Calculated properties

Q: What does DFT (LDA) give for LiRhO₂ (space group R3̄m, no. 166) (on the lattice of LiCoO2)?
A: The theoretical smallest direct gap is 1.591 eV.

Task: estimate the DFT (LDA) result for boron nitride (space group P6̄m2, no. 187) (-2% biaxial strain in the (0001) plane).
Answer: theoretical smallest direct gap 4.524 eV
In the lab, BN (hexagonal (h-BN), P63/mmc) shows a smallest direct gap of 6.45 eV (film, doped, 300 K, photocurrent excitation spectroscopy).

Q: What does AM05 give for rutile tin dioxide?
A: The theoretical smallest direct gap is 0.300 eV.
Experimentally, it has a band gap of 3.6 eV (300 K, optical).

Q: What does DFT-PBE give for delafossite copper indium oxide?
A: The theoretical smallest direct gap is 0.586 eV.

Task: estimate the LDA (VWN) result for wurtzite aluminum nitride (space group P6₃mc, no. 186) (+1% biaxial strain in the (0001) plane).
Answer: theoretical smallest direct gap 3.985 eV
As measured, unstrained AlN (wurtzite, P63mc) has a band gap of 6.2 eV (298 K).

Task: estimate the mBJ result for normal spinel magnesium orthostannate (space group Fd3̄m, no. 227).
Answer: theoretical smallest direct gap 3.818 eV

Q: What does GW (G0W0@PBE) give for cesium bismuthide (space group Fm3̄m, no. 225)?
A: The theoretical smallest direct gap is 1.299 eV.

Task: estimate the DFT (LDA) result for ordered ZnSe₀.₅Te₀.₅ (space group P4̄m2, no. 115) (at 2 GPa).
Answer: theoretical smallest direct gap 0.994 eV
Experimentally, ZnSe0.5Te0.5 (alloy, F-43m) at ambient pressure has a band gap of 2.12 eV.